ordered GeS0.2Se0.4Te0.4 [#160], (11-20)-oriented surface, thickness t = 8.0 Å
functional: PBEsol
electron affinity χ: 4.13 eV

ordered BiSbSe1.5Te1.5 [#8], (010)-oriented surface, thickness t = 6.3 Å
functional: PBE
electron affinity χ: 4.59 eV

Mg2SO [P4/mmm], (110) surface, 19.4 Å film
functional: PBE+D3(BJ)
electron affinity χ: 2.49 eV

Al2BInP4 [#156], (11-20)-oriented surface, thickness t = 9.4 Å
functional: PBEsol
electron affinity χ: 4.14 eV

Hf2N2O [C2/c], (001) surface, 4.8 Å film
functional: LDA
electron affinity χ: 2.53 eV

monoclinic O2Zr [#14], (010)-oriented surface, thickness t = 7.9 Å
functional: vdW-DF-cx
electron affinity χ: 1.24 eV
measured: O2Zr (phase not stated): electron affinity 2.4 eV

Al3P2As [Imm2], (010) surface, 11.8 Å film
functional: WC
electron affinity χ: 4.47 eV

In2PSb, (11-20) film, about 9 Å thick ({110} on the underlying cubic axes), with Bi for the outermost Sb
functional: PBE+D4
electron affinity χ: 3.80 eV

B2O3 [R-3c], sheet, 1 layer
functional: LDA
electron affinity χ: 2.25 eV

As2Ba2Cd [#36], (100)-oriented surface, thickness t = 9.1 Å
functional: r2SCAN
electron affinity χ: 2.60 eV

hexagonal CdTe, (10-10)-oriented surface, thickness t = 15.8 Å
functional: LDA
electron affinity χ: 4.46 eV
measured: CdTe (F-43m): electron affinity 4.28 eV

GeMgN2 [#156], (11-20)-oriented surface, thickness t = 6.4 Å
functional: PBEsol
electron affinity χ: 4.04 eV

GeBiSbTe4 [R3m], sheet, 1 layer
functional: LAK
remark: doubtful
electron affinity χ: 3.96 eV

N2SiZn [#166], (11-20)-oriented surface, thickness t = 5.7 Å
functional: PBE+D3(BJ)
electron affinity χ: 4.29 eV

ordered HgS0.5Te0.5 [#160], (11-20)-oriented surface, thickness t = 4.4 Å
functional: AM05
electron affinity χ: 3.46 eV

Sc4AlInN6 [Cmmm], (010) surface, 13.4 Å film
functional: PBEsol
electron affinity χ: 3.52 eV

wurtzite BP [P63mc], (11-20) surface, 4.8 Å film
functional: HSE06@PBE
electron affinity χ: 5.21 eV

ordered InTe0.5Se0.25S0.25 [#6], 2D form, 1L nanosheet
functional: PBE+D3(BJ)
electron affinity χ: 4.20 eV

Sc2Te3 [R-3m], sheet, 2 layers
functional: LDA
electron affinity χ: 5.12 eV

ordered Cd0.5Zn0.5Br2 [#12], 2D form, 2 ML
functional: PBE+D3
electron affinity χ: 4.09 eV

β-N4Si3 [#176], (0001)-oriented surface, thickness t = 4.4 Å
functional: RPBE
electron affinity χ: 4.38 eV
measured: N4Si3 (amorphous): electron affinity 2.1 eV

ordered Ga0.4Al0.6As [#160], (11-20)-oriented surface, thickness t = 8.1 Å
functional: PBEsol
electron affinity χ: 4.04 eV

BGaP2 [#156], (11-20)-oriented surface, thickness t = 5.2 Å
functional: RPBE
electron affinity χ: 5.15 eV

HLi4N [#88], (001)-oriented surface, thickness t = 4.9 Å
functional: r2SCAN
electron affinity χ: 1.20 eV

AlGa2Li3S3Se3 [#8], (010)-oriented surface, thickness t = 11.0 Å
functional: HSE06@PBE
electron affinity χ: 3.30 eV

BeZnO2 [P3m1], (11-20) surface, 4.5 Å film
functional: HSE06
electron affinity χ: 3.03 eV

In3SSe2 [#8], 2D form, 2 ML
functional: PBE+D3(BJ)
electron affinity χ: 4.62 eV

Ge [#63], (001)-oriented surface, 19.8-Å-thick slab passivated with hydrogen
functional: PBE
electron affinity χ: 3.93 eV

HfZrSnS6, sheet
functional: HSEsol
electron affinity χ: 5.31 eV

Mg2CdZnO4 [Cm], (010) surface, 6.7 Å film
functional: HSE06
electron affinity χ: 3.56 eV

ordered AlTe0.5Se0.5, Bi substituting for Se (Bi_Se) in a sheet, substituted fraction x = 1/9
functional: PBE0@PBE
remark: doubtful
electron affinity χ: 4.44 eV

orthorhombic InLiSe2, (010)-oriented surface, thickness t = 8.6 Å
functional: PBE0@PBE
electron affinity χ: 3.65 eV